DFT results

[r2SCAN] Ir3Mg (Cmmm): electron-phonon coupling constant λ = 0.597, electrons' mean free path at 300 K = 4.447 nm
[r2SCAN] ordered VGe0.5Si1.5 (Amm2), fixed W2GeSi3 cell: electron-phonon coupling constant λ = 0.297, electrons' mean free path at 300 K = 8.543 nm
[r2SCAN] CuSbTe (Pmn2_1), fixed NiSbTe cell: electron-phonon coupling constant λ = 0.661, electrons' mean free path at 300 K = 6.081 nm
[r2SCAN] Sr2PdGe (Amm2): electron-phonon coupling constant λ = 0.437, electrons' mean free path at 300 K = 3.938 nm
[PBEsol] ScZn2 (Fd-3m): electron-phonon coupling constant λ = 0.486, electrons' mean free path at 300 K = 3.409 nm
[r2SCAN] α-tantalum metal: electron-phonon coupling constant λ = 1.020, electrons' mean free path at 300 K = 3.350 nm; vs measured: electron–phonon coupling constant = 0.69 (empirical, from tunnelling, Tc and specific heat)
[PBEsol] ordered NiGa0.5Al0.5 (Fm-3m): electron-phonon coupling constant λ = 0.359, electrons' mean free path at 300 K = 13.42 nm
[PBEsol] niobium mononitride (Cm), fixed WN cell: electron-phonon coupling constant λ = 0.289, electrons' mean free path at 300 K = 7.479 nm; vs measured: unstrained NbN (Fm-3m): electron–phonon coupling constant = 0.906 (by McMillan's formula)
[r2SCAN] Ti2NbAl5 (Pmm2): electron-phonon coupling constant λ = 0.253, electrons' mean free path at 300 K = 9.698 nm
[r2SCAN] ScZrW4 (F-43m): electron-phonon coupling constant λ = 0.238, electrons' mean free path at 300 K = 9.252 nm
[PBEsol] Hf2TiZrN4 (P2/m), fixed Hf2TiNbN4 cell: electron-phonon coupling constant λ = 0.666, electrons' mean free path at 300 K = 5.225 nm
[PBEsol] Cu5Sn (C2): electron-phonon coupling constant λ = 0.281, electrons' mean free path at 300 K = 15.70 nm